First-principles data

1. ZnGa4P4S (R3m): r2SCAN+rVV10 energy relative to competing phases 21 meV/atom, cohesion energy 3.69 eV atom⁻¹
2. NbO-type MoN: r2SCAN meta-GGA vF (rms) 5.66 10⁵ m/s, ħω_p,a 5.29 eV, plasma frequency for light polarized along b 5.29 eV, c-axis plasma frequency 5.29 eV
3. CaO2 (C2/c): r2SCAN meta-GGA mass density 3.24 g cm⁻³, energy relative to competing phases -5 meV/atom, cohesion energy 4.75 eV atom⁻¹; vs expt.: CaO2 (I4/mmm): density 3.23 g/cm³
4. Ba4Ga2Bi3P3 (Ama2): r2SCAN+rVV10 mass density 6.15 g cm⁻³, energy relative to competing phases 100 meV/atom, cohesion energy 3.63 eV atom⁻¹, N(EF) 0.17 per eV per atom
5. NiPtS2 (Pmna), temperature: 300: Boltzmann equation in PET-MAD, on a structure that the potential relaxed and DFT didn't average lattice thermal conductivity at 300 K from the Boltzmann transport equation with a machine-learned potential 29.14 W/m·K, κph at 300 K along the most thermally conductive direction, from the BTE using a machine learning potential (MLP) 33.29 W/m·K, lowest principal lattice thermal conductivity (LTC) at 300 K from a phonon BTE calculation with a machine learning potential (MLP) 25.12 W/m·K, highest-to-lowest directional ratio of lattice thermal conductivity κl at 300 K obtained by solving the BTE with a machine learning potential (MLP) 1.33, isotropic average of κl at 300 K in the absence of isotopic disorder (MLFF-based Boltzmann transport calculation) 29.92 W/m·K, mean relative phonon linewidth at 300 K (BTE, machine-learning potential) 0.43 %
6. GaAlTeO6 (P42nm): HSE06 hybrid DFT calculated smallest direct gap 3.69 eV
7. CdSc2O4 (Pnma): r2SCAN meta-GGA incompressibility 165 GPa
8. Sr2PbO4 (Pbam): r2SCAN meta-GGA E_form -2.3 eV atom⁻¹; vs expt.: formation enthalpy -1565 kJ/mol, or -2.317 eV/atom (powder, 298.15 K, isoperibol solution calorimetry in 6M HCl)